Computed values

ordered Sr0.75Ca0.25TiO3 in C2, No. 5
functional: hybrid DFT (HSE06)
calculated band gap with SOC: 3.60 eV

GdAl22O34 in P-1, No. 2
functional: hybrid DFT (HSE06)
calculated band gap with SOC: 1.41 eV

RaSr3Ti4O12 in P4/mmm, No. 123
functional: r²SCANh
calculated band gap with SOC: 2.97 eV
density ρ: 5.95 g/cm³
formation energy ΔE_cp relative to the most competing phases: 11 meV atom⁻¹

AgZnGaS3 in C222, No. 21, temperature: 300, carriers: holes, doping: 19
functional: r²SCAN's bands with HSE06's correction to the gap (with spin-orbit coupling)
calculated band gap with SOC: 2.08 eV

Ag3VO4 in C2/c, temperature: 900, carriers: electrons, doping: 19
functional: r²SCAN's bands with HSE06's correction to the gap (with spin-orbit coupling)
calculated band gap with SOC: 2.03 eV

Sc2SeS2 in C2/m, No. 12, temperature: 300, bands: hse06, carriers: holes, doping: 19
functional: derived from HSE06 and from r²SCAN's bands fitted to HSE06's (with spin-orbit coupling)
calculated band gap with SOC: 1.51 eV

ordered BeTe0.75Se0.25 in P-43m, No. 215, temperature: 300, carriers: electrons, doping: 19
functional: r²SCAN's bands with HSE06's correction to the gap (with spin-orbit coupling)
calculated band gap with SOC: 2.42 eV

YAl7N8 in Cm, No. 8
functional: hybrid DFT (HSE06)
calculated band gap with SOC: 4.56 eV
density ρ: 3.60 g/cm³
formation energy ΔE_cp relative to the most competing phases: 150 meV atom⁻¹

4H-SrMnO3
functional: r²SCAN+U
calculated band gap with SOC: 2.33 eV
experimental value: SrMnO3 (4H hexagonal perovskite, P63/mmc): band gap = 2.5 eV (film, UV-Vis transmission)

ordered CdTe0.125Se0.875 in F-43m, No. 216
functional: hybrid DFT (HSE06)
calculated band gap with SOC: 1.17 eV
density ρ: 5.52 g/cm³
formation energy ΔE_cp relative to the most competing phases: 9 meV atom⁻¹

CsGaS2-mC16, temperature: 600, carriers: electrons, doping: 19
functional: r²SCAN's bands with HSE06's correction to the gap (with spin-orbit coupling)
calculated band gap with SOC: 4.29 eV

BaCa3Ti4O12 in I4mm
functional: r²SCANh
calculated band gap with SOC: 3.45 eV
density ρ: 4.39 g/cm³
formation energy ΔE_cp relative to the most competing phases: 44 meV atom⁻¹

V2As24O41 in P222
functional: hybrid DFT (HSE06)
calculated band gap with SOC: 3.26 eV

ordered AlSb0.125As0.875 in F-43m, No. 216
functional: r²SCANh
calculated band gap with SOC: 1.67 eV
density ρ: 3.80 g/cm³
formation energy ΔE_cp relative to the most competing phases: 22 meV atom⁻¹

ordered K0.8Li0.2NbO3 in Pm, No. 6
functional: r²SCANh
calculated band gap with SOC: 3.24 eV
density ρ: 4.49 g/cm³
formation energy ΔE_cp relative to the most competing phases: 19 meV atom⁻¹

ordered Na0.75Li0.25GaSi2O6 in P2, No. 3
functional: hybrid DFT (HSE06)
calculated band gap with SOC: 6.41 eV
density ρ: 3.83 g/cm³
formation energy ΔE_cp relative to the most competing phases: 21 meV atom⁻¹

BaMn6O12 in C2/m, No. 12
functional: hybrid DFT (HSE06)
calculated band gap with SOC: 1.85 eV

Cd3Te2S in P3m1, No. 156, gap: HSE06, wavelength: 589, thickness: 500
functional: HSE06 (with r²SCAN's spin-orbit coupling added)
calculated band gap with SOC: 0.74 eV
calculated difference between the minimum direct and fundamental band gaps including spin–orbit coupling: 0.00 eV

AlSe in P63/mmc, No. 194, temperature: 600, carriers: electrons, doping: 19
functional: r²SCAN's bands with HSE06+D3's correction to the gap (with spin-orbit coupling)
calculated band gap with SOC: 1.61 eV

Cu2SiS3 in Cmc21, No. 36, temperature: 600, carriers: holes, doping: 19
functional: r²SCAN's bands with HSE06+D3's correction to the gap (with spin-orbit coupling)
calculated band gap with SOC: 2.47 eV
experimental value: Cu2SiS3 (Cc): band gap = 2.56 eV (powder)

Sc4C3 in I-43d, No. 220, temperature: 900, carriers: holes, doping: 19
functional: r²SCAN's bands with HSE06's correction to the gap (with spin-orbit coupling)
calculated band gap with SOC: 0.97 eV

AlGeTe3 in P-31m, No. 162, temperature: 600, carriers: electrons, doping: 19
functional: r²SCAN's bands with HSE06's correction to the gap (with spin-orbit coupling)
calculated band gap with SOC: 1.43 eV

BiAlTeO6 in P312, No. 149, temperature: 900, carriers: electrons, doping: 19
functional: r²SCAN's bands with HSE06's correction to the gap (with spin-orbit coupling)
calculated band gap with SOC: 3.30 eV

ilmenite-type LiAsO3, temperature: 300, carriers: electrons, doping: 19
functional: r²SCAN's bands with HSE06+D3's correction to the gap (with spin-orbit coupling)
calculated band gap with SOC: 6.26 eV

KCaSiO3(OH) in P21, No. 4, gap: HSE06, wavelength: 589, thickness: 500
functional: HSE06 (with r²SCAN's spin-orbit coupling added)
calculated band gap with SOC: 6.12 eV
calculated difference between the minimum direct and fundamental band gaps including spin–orbit coupling: 0.00 eV

chalcopyrite CuAlS2, temperature: 600, carriers: electrons, doping: 19
functional: r²SCAN's bands with HSE06's correction to the gap (with spin-orbit coupling)
calculated band gap with SOC: 3.13 eV
experimental value: CuAlS2 (I-42d): band gap = 3.35 eV

zinc-blende BeS in F-43m, temperature: 300, carriers: holes, doping: 19
functional: r²SCAN's bands with HSE06's correction to the gap (with spin-orbit coupling)
calculated band gap with SOC: 4.06 eV
experimental value: band gap = 5.5 eV

Ba4Hf3TiO12 in P4/mmm
functional: hybrid DFT (HSE06)
calculated band gap with SOC: 3.37 eV
density ρ: 7.81 g/cm³
formation energy ΔE_cp relative to the most competing phases: 12 meV atom⁻¹

ordered LiTa0.25Nb0.75O3 in R3, No. 146
functional: hybrid DFT (HSE06)
calculated band gap with SOC: 5.07 eV
density ρ: 5.36 g/cm³
formation energy ΔE_cp relative to the most competing phases: 2 meV atom⁻¹
experimental value: LiTa0.25Nb0.75O3 (alloy, R3c): band gap = 4.1 eV (diffuse reflectance)

ordered InAs0.5P0.5 in I-42d, No. 122, temperature: 600, carriers: holes, doping: 19
functional: r²SCAN's bands with HSE06+D3's correction to the gap (with spin-orbit coupling)
calculated band gap with SOC: 1.02 eV